Simulation summary

[r²SCAN] CaSnN2 (space group R-3m): maximum eigenvalue of the hole effective-mass tensor = 0.89 m0, energy separation between the highest and second-highest valence bands at the VBM k-point = 0.48 eV, minimum energy separation to the next conduction band for states near the CBM = 2.24 eV, minimum VB1–VB2 splitting over states near the VBM = 0.00 eV
[r2SCAN+rVV10] MgMnBr6 (space group R-3): maximum eigenvalue of the hole effective-mass tensor = 2.93 m0, energy separation between the highest and second-highest valence bands at the VBM k-point = 0.20 eV, minimum energy separation to the next conduction band for states near the CBM = 0.11 eV, minimum VB1–VB2 splitting over states near the VBM = 0.10 eV
[r2SCAN+rVV10] InSb2Se4Br (space group P3m1): maximum eigenvalue of the hole effective-mass tensor = 0.72 m0, energy separation between the highest and second-highest valence bands at the VBM k-point = 0.86 eV, minimum energy separation to the next conduction band for states near the CBM = 0.72 eV, minimum VB1–VB2 splitting over states near the VBM = 0.40 eV, average in-plane hole effective mass = 0.45 m0
[r²SCAN] Mg2SnO4 (space group R3m): maximum eigenvalue of the hole effective-mass tensor = 5.57 m0, energy separation between the highest and second-highest valence bands at the VBM k-point = 0.00 eV, minimum energy separation to the next conduction band for states near the CBM = 3.15 eV, minimum VB1–VB2 splitting over states near the VBM = 0.00 eV
[r2SCAN+rVV10] Hg2WO4 (space group C2/c): maximum eigenvalue of the hole effective-mass tensor = 1.17 m0, energy separation between the highest and second-highest valence bands at the VBM k-point = 1.00 eV, minimum energy separation to the next conduction band for states near the CBM = 0.04 eV, minimum VB1–VB2 splitting over states near the VBM = 0.79 eV
[r2SCAN+rVV10] Cr2Se2BrCl (space group Pmm2): maximum eigenvalue of the hole effective-mass tensor = 12.24 m0, energy separation between the highest and second-highest valence bands at the VBM k-point = 0.23 eV, minimum energy separation to the next conduction band for states near the CBM = 0.01 eV, minimum VB1–VB2 splitting over states near the VBM = 0.15 eV
[r²SCAN] TiSnO4 (space group Cmmm): maximum eigenvalue of the hole effective-mass tensor = 2.127 m0, energy separation between the highest and second-highest valence bands at the VBM k-point = 0.70 eV, electron Fermi surface complexity factor = 0.9
[r²SCAN] SnSe (space group Pmn21): maximum eigenvalue of the hole effective-mass tensor = 4.23 m0, energy separation between the highest and second-highest valence bands at the VBM k-point = 0.09 eV, minimum energy separation to the next conduction band for states near the CBM = 0.24 eV, minimum VB1–VB2 splitting over states near the VBM = 0.00 eV, average effective mass of the heavier carrier = 0.64 m0; vs experimental value: SnSe (orthorhombic Pnma (layered, black-phosphorus-like)): hole mass = 0.2 m_e (Shubnikov-de Haas oscillations)
[r2SCAN+rVV10] Cd7Se6Cl2 (space group P-4m2): maximum eigenvalue of the hole effective-mass tensor = 49.44 m0, energy separation between the highest and second-highest valence bands at the VBM k-point = 0.00 eV, minimum energy separation to the next conduction band for states near the CBM = 0.92 eV, minimum VB1–VB2 splitting over states near the VBM = 0.00 eV, electron effective mass averaged in the layer plane = 0.13 m0
[r²SCAN] wurtzite-derived beta-CuGaO2: maximum eigenvalue of the hole effective-mass tensor = 34.13 m0, energy separation between the highest and second-highest valence bands at the VBM k-point = 0.00 eV, minimum energy separation to the next conduction band for states near the CBM = 3.19 eV, minimum VB1–VB2 splitting over states near the VBM = 0.00 eV
[r2SCAN+rVV10] CsAu3Se2 (space group P-3m1): maximum eigenvalue of the hole effective-mass tensor = 1.15 m0, energy separation between the highest and second-highest valence bands at the VBM k-point = 0.00 eV, minimum energy separation to the next conduction band for states near the CBM = 0.72 eV, minimum VB1–VB2 splitting over states near the VBM = 0.00 eV
[r2SCAN+rVV10] K2PbSnSb2 (space group P3m1): maximum eigenvalue of the hole effective-mass tensor = 0.62 m0, energy separation between the highest and second-highest valence bands at the VBM k-point = 0.52 eV, minimum energy separation to the next conduction band for states near the CBM = 0.36 eV, minimum VB1–VB2 splitting over states near the VBM = 0.34 eV, average effective mass of the heavier carrier = 0.33 m0, e–h directional contrast = 7.3
[r2SCAN+rVV10] BaPb3S4 (space group Pm-3m): maximum eigenvalue of the hole effective-mass tensor = 0.21 m0, energy separation between the highest and second-highest valence bands at the VBM k-point = 0.00 eV, minimum energy separation to the next conduction band for states near the CBM = 0.28 eV, minimum VB1–VB2 splitting over states near the VBM = 0.00 eV, average effective mass of the heavier carrier = 0.21 m0
[r²SCAN] MgZrN2 (space group R-3m): maximum eigenvalue of the hole effective-mass tensor = 1.13 m0, hole density-of-states effective mass = 2.92 m0, energy separation between the highest and second-highest valence bands at the VBM k-point = 0.00 eV, minimum VB1–VB2 splitting over states near the VBM = 0.00 eV
[r²SCAN] Ra2Pb(BO3)2 (space group C2/m): maximum eigenvalue of the hole effective-mass tensor = 16.15 m0, energy separation between the highest and second-highest valence bands at the VBM k-point = 1.04 eV, minimum energy separation to the next conduction band for states near the CBM = 0.79 eV, minimum VB1–VB2 splitting over states near the VBM = 0.87 eV
[r2SCAN+rVV10] SrMg2N2 (space group P-3m1): maximum eigenvalue of the hole effective-mass tensor = 1.27 m0, energy separation between the highest and second-highest valence bands at the VBM k-point = 0.02 eV, minimum energy separation to the next conduction band for states near the CBM = 2.13 eV, minimum VB1–VB2 splitting over states near the VBM = 0.00 eV, limited electron density-of-states effective mass = 1.04 m0
[r²SCAN] MgZn2TeO6 (space group R3): maximum eigenvalue of the hole effective-mass tensor = 8.855 m0, energy separation between the highest and second-highest valence bands at the VBM k-point = 0.28 eV
[r²SCAN] Li2CaGeO4 (space group I-42m): maximum eigenvalue of the hole effective-mass tensor = 2.89 m0, energy separation between the highest and second-highest valence bands at the VBM k-point = 0.30 eV, minimum energy separation to the next conduction band for states near the CBM = 1.84 eV, minimum VB1–VB2 splitting over states near the VBM = 0.25 eV
[r2SCAN+rVV10] CuBr-IV (space group P4/nmm): maximum eigenvalue of the hole effective-mass tensor = 2.07 m0, energy separation between the highest and second-highest valence bands at the VBM k-point = 0.00 eV, minimum energy separation to the next conduction band for states near the CBM = 2.87 eV, minimum VB1–VB2 splitting over states near the VBM = 0.00 eV, average in-plane hole effective mass = 1.33 m0; vs experimental value: CuBr (F-43m): hole mass = 1.4 m_e
[r2SCAN+rVV10] Ge3Ir2Te3 (space group R-3): maximum eigenvalue of the hole effective-mass tensor = 0.12 m0, energy separation between the highest and second-highest valence bands at the VBM k-point = 0.97 eV, minimum energy separation to the next conduction band for states near the CBM = 0.00 eV, minimum VB1–VB2 splitting over states near the VBM = 0.90 eV, highest conduction- or valence-band effective mass m* in any direction = 0.41 m0
[r2SCAN+rVV10] Sc2CI2 (space group R-3m): maximum eigenvalue of the hole effective-mass tensor = 3.12 m0, energy separation between the highest and second-highest valence bands at the VBM k-point = 0.00 eV, minimum energy separation to the next conduction band for states near the CBM = 2.16 eV, minimum VB1–VB2 splitting over states near the VBM = 0.00 eV, average in-plane hole effective mass = 0.47 m0
[r²SCAN] AgBr (space group P-3m1): maximum eigenvalue of the hole effective-mass tensor = 2.63 m0, energy separation between the highest and second-highest valence bands at the VBM k-point = 0.10 eV, minimum energy separation to the next conduction band for states near the CBM = 2.85 eV, minimum VB1–VB2 splitting over states near the VBM = 0.00 eV, average intralayer effective mass of electrons at the r²SCAN level = 0.35 m0; vs experimental value: AgBr (Fm-3m): hole mass = 0.79 m_e (single crystal, polaron mass; one of two values from band anisotropy, cyclotron resonance)
[r2SCAN+rVV10] Ga2GeTe (space group I-42d): maximum eigenvalue of the hole effective-mass tensor = 0.36 m0, energy separation between the highest and second-highest valence bands at the VBM k-point = 0.00 eV, minimum energy separation to the next conduction band for states near the CBM = 0.42 eV, minimum VB1–VB2 splitting over states near the VBM = 0.00 eV, average effective mass of the heavier carrier = 0.31 m0
[r2SCAN+rVV10] MgAgAs-type ScAuSn: maximum eigenvalue of the hole effective-mass tensor = 0.50 m0, energy separation between the highest and second-highest valence bands at the VBM k-point = 0.00 eV, minimum energy separation to the next conduction band for states near the CBM = 1.19 eV, minimum VB1–VB2 splitting over states near the VBM = 0.00 eV, average effective mass of the heavier carrier = 0.53 m0, e–h directional contrast = 1.0
[r²SCAN] NaCuZrS3 (space group Cmcm) (remark: or more): maximum eigenvalue of the hole effective-mass tensor = 50 m0
[r²SCAN] CdZnGe2O6 (space group C2/c): maximum eigenvalue of the hole effective-mass tensor = 7.59 m0, energy separation between the highest and second-highest valence bands at the VBM k-point = 0.15 eV, minimum energy separation to the next conduction band for states near the CBM = 3.15 eV, minimum VB1–VB2 splitting over states near the VBM = 0.00 eV, splitting between the spin-up and spin-down conduction band minima = 0.00 eV, absolute VBM offset between spin channels = 0.00 eV
[r2SCAN+rVV10] LiLaSiS4 (space group Ama2): maximum eigenvalue of the hole effective-mass tensor = 1.63 m0, energy separation between the highest and second-highest valence bands at the VBM k-point = 0.05 eV, minimum energy separation to the next conduction band for states near the CBM = 0.32 eV, minimum VB1–VB2 splitting over states near the VBM = 0.01 eV
[r²SCAN] Sr3MgGe2O8 (space group P21/c): maximum eigenvalue of the hole effective-mass tensor = 30.65 m0, energy separation between the highest and second-highest valence bands at the VBM k-point = 0.00 eV, minimum energy separation to the next conduction band for states near the CBM = 1.10 eV, minimum VB1–VB2 splitting over states near the VBM = 0.00 eV, splitting between the spin-up and spin-down conduction band minima = 0.00 eV, absolute VBM offset between spin channels = 0.00 eV
[r²SCAN] ErSeI (space group Pmmn): maximum eigenvalue of the hole effective-mass tensor = 0.99 m0, hole density-of-states effective mass = 1.55 m0, energy separation between the highest and second-highest valence bands at the VBM k-point = 0.07 eV, minimum VB1–VB2 splitting over states near the VBM = 0.00 eV
[r2SCAN+rVV10] chalcopyrite AgGaTe2: maximum eigenvalue of the hole effective-mass tensor = 0.52 m0, energy separation between the highest and second-highest valence bands at the VBM k-point = 0.18 eV, minimum energy separation to the next conduction band for states near the CBM = 1.27 eV, minimum VB1–VB2 splitting over states near the VBM = 0.11 eV, splitting between the spin-up and spin-down conduction band minima = 0.00 eV, absolute VBM offset between spin channels = 0.00 eV
[r²SCAN] LuAgSe2 (space group P-421m): maximum eigenvalue of the hole effective-mass tensor = 0.59 m0, energy separation between the highest and second-highest valence bands at the VBM k-point = 0.52 eV, minimum energy separation to the next conduction band for states near the CBM = 0.12 eV, minimum VB1–VB2 splitting over states near the VBM = 0.40 eV
[r²SCAN] MgCd2As2 (space group P-3m1): maximum eigenvalue of the hole effective-mass tensor = 0.71 m0, hole density-of-states effective mass = 1.56 m0, energy separation between the highest and second-highest valence bands at the VBM k-point = 0.18 eV, minimum VB1–VB2 splitting over states near the VBM = 0.00 eV, e–h directional contrast = 1.7, average effective mass of the heavier carrier = 0.55 m0